Computed values

When a (100)-oriented surface of Ga₃N₂P in #44 (t_film = 10.2 Å) is calculated with LDA, the ionization potential is 5.64 eV.

When the (0001) surface of Mg4PdZn2 in R-3m (14.4 Å film) is calculated with LDA, the work function is 3.60 eV.

We ran r2SCAN+rVV10 on a neutral Ni vacancy (16-fold site) in MgNi3 in P-4m2 (24-atom cell) and found that its density of states within about 0.4 eV of the Fermi level is 0.976 states/eV per atom.

We ran vdW-DF3-opt1 on a substitutional silicon impurity at the aluminum site (site 2 of 2) in Ga₂Al₂As₃Sb in #156 (on 1 of 8 sublattice sites) and found that its calculated gap between filled and empty levels is 0.000 eV.

We ran r2SCAN on Cu₃NiO₄ in #69 and found that its density is 6.210 g/cm³, its mean distance to the nearest neighbour is 1.886 Å, its lattice constant a is 5.674 Å, its lattice constant b is 5.798 Å, its lattice constant c is 10.19 Å and its mean distance from Cu to its 4 nearest neighbours is 1.940 Å.

When As substituting for Te (site 1 of 3) in Cd6STe5 in C222 (1 in 20) is calculated with HSE06 (remark: doubtful: a missing or small moment may come from starting with too little spin, or none), the calculated widest gap near the Fermi level is 1.374 eV and the calculated gap between filled and empty levels is 0.000 eV.

We ran r2SCAN on a substitutional lead impurity at the niobium site in NbO in #221 (on 1 of 12 sublattice sites) and found that its lattice constant a is 4.270 Å, its mean distance from the doped site to its 4 nearest neighbours is 2.328 Å and its change in volume per atom is 3.754 %.

We ran HLE17 on a two-dimensional (2D) nanosheet of HfSnS₄ in #15 (1L) and found that its calculated smallest direct gap is 1.563 eV.

We ran r2SCAN on TaNbCo in #69 and found that its density of states within about 0.2 eV of the Fermi level is 0.835 states/eV per atom.

We ran HSE12 on the (11-20) surface of FrLuS2 in P63/mmc (9.9 Å film) and found that its ionization potential is 4.50 eV.

When Ir substituting for Cr in C15 NbCr2 in Fd-3m (1 in 16) is calculated with vdW-DF-cx (remark: doubtful: it includes the strain energy of another functional's geometry), the substitution energy is -0.83 eV.

We ran PBEsol on the (100) surface of Rb3AuSn4 in Pmmn (10.6 Å film) and found that its electron affinity is 2.94 eV.

When a (101)-oriented surface of Ti₃Ru₂Pt in #123 (t_film = 5.9 Å) is calculated with HISS, the calculated band gap is 0.00 eV.

When the (100) surface of MgZn3O4 in C2/m (11.0 Å film) is calculated with HSE06, the calculated band gap is 3.31 eV. In the lab, MgZn3O4 (alloy, P63mc) shows a band gap of 3.83 eV (film, optical absorption).

When the (100) surface of Ca2B2SiO7 in P-421m (7.1 Å film) is calculated with r2SCAN+D4, the electron affinity is 0.88 eV.

When a (101)-oriented surface of ZrCo₂Ni₄ in #139 (t_film = 3.7 Å) is calculated with r2SCAN, the work function is 4.90 eV.

We ran r2SCAN on alpha-Gd₂S₃ and found that its largest spin moment on one atom is 6.766 μB.

We ran r2SCAN+rVV10 on VCr₂Mn₃ in #123 and found that its volume is 11.1 Å³/atom.

We ran r2SCAN on the (001) surface of ZnGeO3 in Pnma (5.0 Å film) and found that its electron affinity is 4.75 eV.

We ran PBEsol on ordered Ta₀.₅Nb₀.₅P in #5 and found that its formation energy is -1.06 eV/atom.

We ran r2SCAN+D3(BJ) on SnPt₂Se₆ in #162 and found that its hole mass (harmonic mean over directions) is 0.557 m_e.

When a (112̄0)-oriented surface of Mg₂Pb₂SnS₅ in #166 (t_film = 7.9 Å) is calculated with HSE06, the calculated smallest direct gap is 2.284 eV.

When NiC₂N₂Se₂ in #12 is calculated with LDA, the magnetic moment is 0.25 μB/atom.

When ordered In₃Se₁.₅S₂.₅ in #160 is calculated with HSE06, the density of states within about 0.4 eV of the Fermi level is 0.280 states/eV per atom.